HSE06 run on ErYO2(CN2) (P3m1) (remark: 4f levels left out) finished: theoretical min. direct gap = 5.22 eV
HSE06 run on BaZn3ScGaO7 (P63mc) finished: theoretical min. direct gap = 4.15 eV, theoretical band gap with SOC = 4.14 eV
GW (G0W0 from r2SCAN) run on ordered Hf0.5Ti0.5O2 (Cmmm) finished: theoretical min. direct gap = 4.06 eV, renormalisation factor Z at the valence-band maximum = 0.74, renormalisation factor Z at the conduction-band minimum = 0.74, theoretical band gap with SOC = 3.96 eV, theoretical minimum direct band gap with spin-orbit coupling = 4.06 eV; vs experiment: Hf0.5Ti0.5O2 (orthorhombic, Pbcn): optical gap = 3.42 eV (film, annealed, indirect allowed transition, XPS Hf:Ti 0.38:0.62, optical absorption)
HSE06 run on MnAl2Cl8 (C2/c) finished: theoretical min. direct gap = 5.64 eV
HSE06 run on Rb2As3 (Fmmm) finished: theoretical min. direct gap = 0.94 eV, theoretical band gap with SOC = 0.93 eV
HSE06 run on NaMnVCl6 (P-31c) finished: theoretical min. direct gap = 2.61 eV
HSE06 run on Li2Ti2NiPdGa2 (P-4m2) finished: theoretical min. direct gap = 1.27 eV, theoretical band gap with SOC = 0.81 eV
HSE06 run on K5ThF9 (Cmc21) finished: theoretical min. direct gap = 8.22 eV, theoretical band gap with SOC = 8.19 eV, theoretical minimum direct band gap with spin-orbit coupling = 8.20 eV
HSE06 run on C11H18Cl3N3O3 (Pc) finished: theoretical min. direct gap = 5.75 eV, theoretical band gap with SOC = 5.75 eV
HSE06 run on Rb2AmTa2O7 (I4/mmm) finished: theoretical min. direct gap = 0.20 eV
HSE06 run on cuprous chromite (CuCrO2) (P63/mmc) finished: theoretical min. direct gap = 3.48 eV; vs experiment: CuCrO2 (R-3m): smallest direct gap = 3.24 eV (powder, 295 K, diffuse reflectance)
HSE06 run on GeOCl2 (Pnna) finished: theoretical min. direct gap = 5.62 eV, theoretical band gap with SOC = 5.61 eV